compound, symmetry, case, experimental value, method, remark, result
Mg3Y2Bi4, P-43m, -, -, r2SCAN meta-GGA, -, formation enthalpy -0.49 eV/atom
monoclinic tantalum niobium telluride TaNbTe5, "Pm, no. 6", -, -, DFT (PBE), -, ρ_calc 5.990 g/cm^3; nearest-neighbor distance averaged over all atoms 2.716 angstrom; lattice parameter a 5.534 angstrom; b-axis lattice constant 5.573 angstrom; length of lattice vector c 8.600 angstrom; β angle of the conventional unit cell 107.6 deg
monoclinic gold copper silicide Au3CuSi4, "P2/m, no. 10", -, -, DFT-LDA, -, DOS within ~0.2 eV of EF 0.347 states/eV per atom
InAlO3, R3c, +0.75% uniaxial strain along [1-100], -, PET-OMAD-S (machine-learned potential), -, energy relative to the unstrained structure 0.497 meV/atom; applied uniaxial stress (σ > 0 for tension) 2.062 GPa
tetragonal sodium manganese phosphide NaMnP, "P4/nmm, no. 129", -, "NaMnP (Cu2Sb type, P4/nmm): density 3.13 g/cm³ (measured density)", DFT (PBEsol), -, "ρ_calc 3.746 g/cm^3; nearest-neighbor distance averaged over all atoms 2.471 angstrom; lattice parameter a 3.707 angstrom; length of lattice vector c 7.024 angstrom; ⟨dNN⟩ (Mn site, 4-fold coordination) 2.268 angstrom"
tetragonal niobium titanium nitride NbTiN2, "P4/mmm, no. 123", -, -, SevenNet-0 (machine-learned potential), -, bulk modulus B0 293 GPa
monoclinic cadmium magnesium tin oxide Cd3MgSn2O8, "Pm, no. 6", biaxially strained by +2% in the (100) plane, -, SevenNet-l3i5 (machine-learned potential), -, energy relative to the unstrained structure 6.374 meV/atom; average in-plane stress (σxx + σyy)/2 (tensile > 0) 3.861 GPa
monoclinic VNb intermetallic, "P21/m, no. 11", -, "VNb (alloy, Im-3m): bulk modulus 153.8 GPa (from elastic constants measured by in-situ neutron diffraction)", vdW-DF, -, bulk modulus B0 163 GPa
hexagonal Au3AgCuIn intermetallic, "P-6m2, no. 187", external pressure of 2.5 GPa, -, vdW-DF, -, DOS within ~0.2 eV of EF 0.304 states/eV per atom
PbRu3O8, C2/m, -, -, MACE-MPA-0 (machine-learned potential), -, formation enthalpy -1.10 eV/atom
monoclinic zirconium titanium niobium silicide ZrTi2NbSi8, "Pm, no. 6", -, -, PET-OMAD-S (machine-learned potential), without LO-TO splitting, highest Γ-point phonon frequency 451 cm⁻¹
orthorhombic SiSn, "Fmmm, no. 69", biaxially strained by -3.6% in the (010) plane, -, DFT (PBEsol), -, calculated energy band gap 0.00 eV
orthorhombic cadmium zinc sulfide CdZnS2, "Ima2, no. 46", -, -, r2SCAN meta-GGA, -, lattice parameter a 7.963 angstrom; b-axis lattice constant 8.003 angstrom; length of lattice vector c 11.23 angstrom; ρ_calc 4.489 g/cm^3; nearest-neighbor distance averaged over all atoms 2.388 angstrom; d_min(S–first shell) 2.314 angstrom
rhombohedral indium gallium phosphide In3GaP4, "R3m, no. 160", biaxially strained by -1.6% in the (0001) plane, -, PBEsol+D3(BJ), -, cell volume per atom 23.3 Å³/atom
Hg3Cd4SeTe6, Cm, -, -, PBE+D3, -, formation enthalpy -0.29 eV/atom
monoclinic Sn2GeSiO8, "C2/m, no. 12", -, -, SevenNet-l3i5 (machine-learned potential), -, cell volume per atom 10.7 Å³/atom
orthorhombic ruthenium palladium cobalt silicide RuPd2Co3Si3, "Amm2, no. 38", -, -, r2SCAN meta-GGA, -, "ρ_calc 8.534 g/cm^3; nearest-neighbor distance averaged over all atoms 2.336 angstrom; lattice parameter a 3.665 angstrom; b-axis lattice constant 10.05 angstrom; length of lattice vector c 6.073 angstrom; ⟨dNN⟩ (Co site, 12-fold coordination) 2.584 angstrom"
Ta3PdSi4, Pm, -, -, MACE-MPA-0 (machine-learned potential), doubtful: it relaxed to a cell whose proportions differ from the given one's by over 8%, lowest zone-center optical phonon frequency (negative if imaginary) 60.42 cm⁻¹
trigonal Pb2SnSe2Te, "P3m1, no. 156", -, -, r2SCAN meta-GGA, doubtful: it includes the strain energy of another functional's geometry, formation enthalpy -0.54 eV/atom
tetragonal barium titanium tantalum oxide Ba2TiTaO6, "P4/mmm, no. 123", biaxially strained by -1% in the (001) plane, -, SevenNet-l3i5 (machine-learned potential), -, energy relative to the unstrained structure 2.945 meV/atom; average in-plane stress (σxx + σyy)/2 (tensile > 0) -3.502 GPa
rhombohedral tin carbide SnC4, "R3m, no. 160", -, -, PET-OMat-S (machine-learned potential), -, lowest zone-center optical phonon frequency (negative if imaginary) 43.54 cm⁻¹
rhombohedral Ga7P6As, "R3m, no. 160", applied [0001]–[1-100] shear of +4.5%, -, PET-MAD-S 1.6 (machine-learned potential), -, energy relative to the unstrained structure 5.613 meV/atom; shearing stress (τ) 1.975 GPa
trigonal AuGa2 intermetallic, "P-3m1, no. 164", -, AuGa2 (Fm-3m): volume 18.57 Å³/atom (diffraction), DFT (PBE), -, cell volume per atom 18.8 Å³/atom
HfNbAlC, P-3m1, +3% uniaxial strain along [0001], -, TPSS, -, DOS within ~0.2 eV of EF 0.345 states/eV per atom
rhombohedral TiSi4C5, "R3m, no. 160", external pressure of 6 GPa, -, DFT-LDA, -, harmonic mean of the directional hole effective masses 0.772 m0
Mg3Ga2N4, C2/c, -, -, revTPSS, -, conduction-band effective mass 0.16 m0
SnGe3Se4, Pm, -, -, DFT-LDA, -, conduction-band effective mass 0.18 m0
tetragonal thorium antimonide ThSb2, "P4/nmm, no. 129", -, volume 28.97 Å³/atom (diffraction), PET-OMat-S (machine-learned potential), -, cell volume per atom 29.9 Å³/atom
Sr2RuSnO6, C2/m, -, -, DFT-LDA, -, DOS within ~0.2 eV of EF 0.509 states/eV per atom; spin polarisation near the Fermi level -95.08 %; largest on-site spin moment 1.216 Bohr magnetons
tetragonal tin cadmium oxide SnCdO2, "P4mm, no. 99", -, -, r²SCAN+D3(BJ), -, cell volume per atom 16.7 Å³/atom
rock-salt YN, -, -, volume 14.50 Å³/atom (diffraction), PET-OMat-S (machine-learned potential), -, cell volume per atom 14.7 Å³/atom
B2 MgTl, Pm-3m, -, -, r2SCAN meta-GGA, -, DOS within ~0.2 eV of EF 0.341 states/eV per atom; average Fermi velocity 14.56 10⁵ m/s